Calculated properties

| compound | symmetry | case | functional | remark | result | experimental value |
|---|---|---|---|---|---|---|
| MnPt2Al | Cmmm | +3% biaxial strain in the (010) plane | WC | not the ground state | total magnetic moment per atom 1.1 Bohr magnetons per atom | - |
| nickel germanide (NiGe) | P213 | - | BEEF-vdW | - | cell volume per atom 13 Å³/atom | NiGe (Pnma): volume = 13.40 Å³/atom (diffraction) |
| Ge2Si11C | Imm2 | (100) in-plane biaxial strain of +2.4% | DFT (r2SCAN) | - | lattice parameter a 3.845 Å; lattice parameter b 3.717 Å; lattice constant c 38.24 Å; mass per unit volume 2.833 g/cm3; mean distance to the closest neighbouring atom 2.306 Å; smallest first-neighbour distance of carbon 2.114 Å | - |
| B2SbAs | Cm | +3% uniaxial strain along [100], other dimensions held | DFT (PBEsol) | - | calculated minimum direct band gap 0.436 eV | - |